DFT results

Er4Co2P5 (P-3m1) by DFT (PBE) → formation enthalpy -1.30 eV atom⁻¹
tetragonal LaYAl2O6 (P4/mmm) by DFT (PBE) → formation enthalpy -3.21 eV atom⁻¹
Hf3MoC4 (Pm-3m) by MACE-MPA-0 (machine-learned potential) → formation enthalpy -0.70 eV atom⁻¹
orthorhombic HfWO5 (Amm2) by DFT (r2SCAN) → formation enthalpy -2.79 eV atom⁻¹
wurtzite SiC, wurtzite input cell by PBE+D3(BJ) → formation enthalpy -0.28 eV atom⁻¹ [experimental value: SiC (cubic, beta, F-43m): formation enthalpy -65.3 kJ/mol, or -0.338 eV/atom (298.15 K)]
tetragonal Hf3Zr3RuN7 (I4mm) by PET-OMAD-S (machine-learned potential) → formation enthalpy -1.62 eV atom⁻¹
monoclinic SnSi3O8 (C2) by DFT-LDA → formation enthalpy -2.61 eV atom⁻¹
Cs2ScAgCl6 (P4/mmm) by PET-OMat-S (machine-learned potential) → formation enthalpy -1.95 eV atom⁻¹
monoclinic PdCu5Sn2 (Pm) by DFT (r2SCAN) → formation enthalpy -0.08 eV atom⁻¹
orthorhombic Na4Mn4PAs3 (Pmm2), ferromagnetic by optB88-vdW (remark: doubtful: it includes the strain energy of another functional's geometry) → formation enthalpy -0.35 eV atom⁻¹
cubic Zr6Mn8Ni8Ge7 (Fm-3m) by DFT (PBE) → formation enthalpy -0.43 eV atom⁻¹
rhombohedral Ge2BiSbSe5 (R3m) by rev-vdW-DF2 → formation enthalpy -0.26 eV atom⁻¹
hexagonal HfN (P6_3/mmc) by DFT-LDA → formation enthalpy -1.81 eV atom⁻¹ [experimental value: HfN (Fm-3m): formation enthalpy -374 kJ/mol (298 K)]
hexagonal NbCu (P6_3/mmc) by DFT (PBEsol) → formation enthalpy 0.58 eV atom⁻¹
orthorhombic SrZn2Si2 (Imm2) by PBEsol+D3 (remark: doubtful: it includes the strain energy of another functional's geometry) → formation enthalpy -0.27 eV atom⁻¹
Pb2CGe (P3m1) by PBE+D3(BJ) → formation enthalpy 1.06 eV atom⁻¹
Al2Ga3N5 (R3m) by PET-OMat-S (machine-learned potential) → formation enthalpy -0.88 eV atom⁻¹
δ′-Ti2N by DFT-LDA → formation enthalpy -1.62 eV atom⁻¹ [experimental value: Ti2N (P42/mnm): formation enthalpy -397.4 kJ/mol (handbook value quoted as experimental)]
orthorhombic In2Ga2AsSb3 (Pmm2) by r2SCAN+D3(BJ) (remark: doubtful: it includes the strain energy of another functional's geometry) → formation enthalpy -0.23 eV atom⁻¹
La2HfN2S2 (P-6m2) by DFT (r2SCAN) → formation enthalpy -1.68 eV atom⁻¹
tetragonal Pt8PI (P-4) by DFT (r2SCAN) (remark: doubtful: it includes the strain energy of another functional's geometry) → formation enthalpy 0.09 eV atom⁻¹
rhombohedral NaBiSeTe (R3m) by DFT (PBEsol) → formation enthalpy -0.62 eV atom⁻¹
trigonal W4S3Se5 (P3m1), ordered P3m1 structure with 25% unlike-atom pairs by PET-OMAD-S+D3(BJ) (machine-learned potential) → formation enthalpy -0.74 eV atom⁻¹
monoclinic TiPtNi2Si4 (Pm) by DFT (PBE) → formation enthalpy -0.43 eV atom⁻¹